Task: estimate the PBE result for CdMnTe2 (No. 156) (remark: not the ground state).
Answer: density 5.141 g/cm³, mean distance to the nearest neighbour 2.776 Å, lattice constant a 4.596 Å, lattice constant c 7.461 Å and mean distance from the Te site to its 4 nearest neighbours 2.811 Å

Q: What does PBEsol give for GeSi3 (No. 160) (+0.75% (0001) biaxial strain)?
A: The strain normal to the (0001) plane is -0.313 %.

Task: estimate the LDA result for SiGe (No. 156) (+2.4% (0001) biaxial strain).
Answer: energy relative to the unstrained cell 13.94 meV/atom and mean in-plane stress, positive in tension 4.465 GPa

Task: estimate the r2SCAN result for Cu3Au-type PtNi3.
Answer: density of states within about 0.2 eV of the Fermi level 1.178 states/eV per atom, spin polarisation near the Fermi level -77.99 % and largest spin moment on one atom 0.905 μB

Experimentally, PbSe (rocksalt, Fm-3m) at ambient pressure has a smallest direct gap of 0.29 eV (300 K, direct).
Q: What does GW (G0W0@PBE) give for rock-salt lead monoselenide (under an applied pressure of 4 GPa)?
A: The calculated smallest direct gap is 0.487 eV.

In the lab, PbTiO3 (P4mm) shows a volume of 12.63 Å³/atom (diffraction).
Q: What does AM05 give for tetragonal lead(II) titanate?
A: The volume is 12.5 Å³ per atom.

Q: What does HSE03 give for Al2ScN3 (No. 156) (+4.5% strain along the [1-100] axis, no transverse cell relaxation)?
A: The calculated band gap is 4.14 eV.

Q: What does rSCAN give for gahnite (zinc aluminate) (-1.2% (001) biaxial strain) (remark: doubtful)?
A: The hole mass (harmonic mean over directions) is 0.949 m_e.

Task: estimate the r2SCAN result for Au3Ge (No. 225) (under an applied pressure of 15 GPa).
Answer: density of states within about 0.2 eV of the Fermi level 0.153 states/eV per atom, mean Fermi velocity 13.64 10⁵ m/s, elastic constant C11 200.9 GPa, elastic constant C12 205.2 GPa and elastic constant C44 36.34 GPa

Q: What does LDA give for ScInGa2O6 (No. 164) (+2% biaxial (0001) strain at constant perpendicular cell length)?
A: The calculated smallest direct gap is 1.992 eV.

Q: What does rev-vdW-DF2 give for V2WMoS8 (No. 187) (-0.75% (0001) biaxial strain)?
A: The strain normal to the (0001) plane is 0.325 %.

Task: estimate the PBEsol result for WMoN2 (No. 164) (+2% (0001) biaxial strain).
Answer: density of states within about 0.2 eV of the Fermi level 0.460 states/eV per atom and mean Fermi velocity 6.971 10⁵ m/s

Task: estimate the HSE03 result for Ga3As2Sb (No. 119).
Answer: calculated smallest direct gap 0.732 eV

Q: What does PBE give for Au4SnSb (No. 146) (under an applied pressure of 8 GPa)?
A: The density of states within about 0.2 eV of the Fermi level is 0.351 states/eV per atom.

Task: estimate the PBE+U result for BaMn7O12 (No. 204).
Answer: volume 10.9 Å³ per atom

When Nb2O5 (high-temperature form, P2/m) is measured, the formation enthalpy is -454 kcal/mol, or -2.812 eV/atom (298 K).
Task: estimate the MACE-MPA-0+D3(BJ) (machine-learned potential) result for R-diniobium pentoxide.
Answer: formation energy -2.56 eV per atom

Experiment gives In0.5Ga1.5O3 (alloy, monoclinic beta-Ga2O3 type (dominant), C2/m) a band gap of 4.55 eV (film).
Q: What does rSCAN give for InGa3O6 (No. 8) (under an applied pressure of 12 GPa)?
A: The calculated band gap is 2.85 eV.

Task: estimate the PBE result for Pb6S3SeTe2 (No. 12) (-1.6% strain applied along the [100] axis).
Answer: energy relative to the unstrained cell 1.108 meV/atom and uniaxial stress, positive in tension -0.724 GPa

Q: What does PET-OMat-S (machine-learned potential) give for ZrMoN2 (No. 164) (-1% strain applied along the [0001] axis)?
A: The energy relative to the unstrained cell is 1.154 meV/atom and the uniaxial stress, positive in tension is -3.260 GPa.

Task: estimate the PBE result for rhombohedral LaAlO3 (R-3c) (+1.5% uniaxial strain along [11-20]).
Answer: mean electron effective mass 0.69 electron masses

Task: estimate the PET-OMat-S (machine-learned potential) result for TaNbC2 (No. 12) (-0.8% strain applied along the [001] axis).
Answer: energy relative to the unstrained cell 0.831 meV/atom and uniaxial stress, positive in tension -2.992 GPa

Q: What does HSE06 give for Zn4S2SeTe (No. 156)?
A: The calculated band gap is 1.31 eV.

Task: estimate the PBE result for ScGaAlN3 (No. 107).
Answer: formation energy -0.96 eV per atom

Task: estimate the r2SCAN result for Ti3WSi8 (No. 8).
Answer: density of states within about 0.4 eV of the Fermi level 0.372 states/eV per atom

Task: estimate the r2SCAN result for Cd2CrMoO8 (No. 119) (remark: doubtful).
Answer: calculated smallest direct gap 2.804 eV

Q: What does PBE give for Nb2CuCo (No. 123) (-2% strain applied along the [110] axis)?
A: The mean transverse strain is 0.949 %.

Task: estimate the PBE result for BeZnSeTe (No. 156) (-1.5% (0001) biaxial strain).
Answer: static dielectric constant 9.3

Q: What does PBEsol give for Al3NPAs (No. 156)?
A: The formation energy is -0.50 eV per atom.

Q: What does optB88-vdW give for YScInN3 (P-3m1) (P-3m1 order with 0% unlike pairs) (remark: doubtful: it includes the strain energy of another functional's geometry)?
A: The formation energy is -1.35 eV per atom.

Task: estimate the PBE result for orthorhombic perovskite barium metatitanate (-0.5% (001) biaxial strain).
Answer: energy relative to the unstrained cell 0.752 meV/atom and mean in-plane stress, positive in tension -1.542 GPa

Q: What does MACE-MPA-0 (machine-learned potential) give for Ca2HfZrO6 (P4/mmm)?
A: The volume is 14.1 Å³ per atom.

Q: What does r2SCAN+D3(BJ) give for SnSTe (P3m1) (+3% uniaxial strain along [0001], other dimensions held)?
A: The mean distance to the nearest neighbour is 2.750 Å, the shortest distance from S to its first shell of neighbours is 2.633 Å and the longest distance from S to its first shell of neighbours is 2.653 Å.